{"compound": "CaIn2O4", "space_group": "Cmcm", "method": "r²SCAN+D3(BJ)-ATM", "calculated largest eigenvalue gap in the neighborhood of the Fermi level [eV]": 2.359, "calculated HOMO-LUMO energy gap ΔE_HL [eV]": 2.359, "experiment": "CaIn2O4 (orthorhombic, Pnma): band gap 3.88 eV (powder, diffuse reflectance)"}
{"compound": "As1 B5 Bi1 P2 Sb1", "space_group": "P1", "method": "HLE16", "directional harmonic mean hole mass ⟨1/m_h*⟩⁻¹ [m0]": 0.345}
{"compound": "Ba2SrCaTe4", "space_group": "P2/m", "method": "TPSS", "remark": "doubtful", "electron band mass [m0]": 0.36}
{"compound": "ZrGeO4", "space_group": "I41/amd", "system": "(110) surface, 9.5 Å film", "method": "PBEsol", "ionisation energy [eV]": 7.78}